Relaxed structures from a DFT study of InAs (F-43m) with Y on 1.56% of the In sites (2.8×10²⁰ cm⁻³); periodic array of neutral dopants, at the undoped r2SCAN+rVV10 lattice

They can include metastable forms, forms that only their symmetry keeps from distorting, and reference structures, such as a clean host or a free molecule. Many lattices were held, and may come from another functional.

A doped cell (64 As, 63 In and 1 Y atoms), relaxed in r2SCAN on the undoped crystal's lattice:
128
Lattice="0 12.1647 12.1647 12.1647 0 12.1647 12.1647 12.1647 0" pbc="T T T"
Y 0 0 0
In 3.066 3.066 0.008
In 9.098 9.098 0.008
As 4.578 4.578 1.527
As 7.587 7.587 1.527
As 1.586 1.586 1.586
As 10.579 10.579 1.586
In 3.066 0.008 3.066
In 0.008 3.066 3.066
In 12.157 9.098 3.066
In 9.098 12.157 3.066
As 4.578 1.527 4.578
As 1.527 4.578 4.578
As 7.602 4.562 4.562
As 4.562 7.602 4.562
As 10.638 7.587 4.578
As 7.587 10.638 4.578
As 13.686 10.644 4.562
As 10.644 13.686 4.562
In 6.082 6.082 6.082
In 9.123 9.123 6.087
In 15.205 9.124 6.083
In 12.165 12.165 6.082
In 9.124 15.205 6.083
In 15.206 15.206 6.087
As 7.587 1.527 7.587
As 4.562 4.562 7.602
As 10.638 4.578 7.587
As 1.527 7.587 7.587
As 7.602 7.602 7.602
As 13.685 7.603 7.603
As 4.578 10.638 7.587
As 10.644 10.644 7.603
As 16.727 10.644 7.603
As 7.603 13.685 7.603
As 13.686 13.686 7.603
As 10.644 16.727 7.603
In 9.098 0.008 9.098
In 12.157 3.066 9.098
In 9.123 6.087 9.123
In 15.205 6.083 9.124
In 0.008 9.098 9.098
In 6.087 9.123 9.123
In 12.164 9.123 9.123
In 18.247 9.124 9.124
In 3.066 12.157 9.098
In 9.123 12.164 9.123
In 15.206 12.165 9.123
In 6.083 15.205 9.124
In 12.165 15.206 9.123
In 18.243 15.206 9.123
In 9.124 18.247 9.124
In 15.206 18.243 9.123
As 10.579 1.586 10.579
As 7.587 4.578 10.638
As 13.686 4.562 10.644
As 4.578 7.587 10.638
As 10.644 7.603 10.644
As 16.727 7.603 10.644
As 1.586 10.579 10.579
As 7.603 10.644 10.644
As 13.686 10.643 10.643
As 19.768 10.644 10.644
As 4.562 13.686 10.644
As 10.643 13.686 10.643
As 16.727 13.686 10.644
As 7.603 16.727 10.644
As 13.686 16.727 10.644
As 10.644 19.768 10.644
In 9.098 3.066 12.157
In 12.165 6.082 12.165
In 3.066 9.098 12.157
In 9.123 9.123 12.164
In 15.206 9.123 12.165
In 6.082 12.165 12.165
In 12.165 12.165 12.165
In 18.248 12.165 12.165
In 9.123 15.206 12.165
In 15.206 15.206 12.164
In 12.165 18.248 12.165
In 18.247 18.247 12.17
As 10.644 4.562 13.686
As 7.603 7.603 13.685
As 13.686 7.603 13.686
As 4.562 10.644 13.686
As 10.643 10.643 13.686
As 16.727 10.644 13.686
As 7.603 13.686 13.686
As 13.686 13.686 13.686
As 19.768 13.686 13.686
As 10.644 16.727 13.686
As 16.727 16.727 13.685
As 13.686 19.768 13.686
In 9.124 6.083 15.205
In 15.206 6.087 15.206
In 6.083 9.124 15.205
In 12.165 9.123 15.206
In 18.243 9.123 15.206
In 9.123 12.165 15.206
In 15.206 12.164 15.206
In 6.087 15.206 15.206
In 12.164 15.206 15.206
In 18.247 15.205 15.205
In 9.123 18.243 15.206
In 15.205 18.247 15.205
As 10.644 7.603 16.727
As 7.603 10.644 16.727
As 13.686 10.644 16.727
As 10.644 13.686 16.727
As 16.727 13.685 16.727
As 13.685 16.727 16.727
As 19.768 16.726 16.726
As 16.726 19.768 16.726
In 9.124 9.124 18.247
In 15.206 9.123 18.243
In 12.165 12.165 18.248
In 18.247 12.17 18.247
In 9.123 15.206 18.243
In 15.205 15.205 18.247
In 12.17 18.247 18.247
In 18.247 18.247 18.247
In 24.324 18.247 18.247
In 18.247 24.324 18.247
As 10.644 10.644 19.768
As 13.686 13.686 19.768
As 16.726 16.726 19.768
As 19.768 19.768 19.768
In 18.247 18.247 24.324
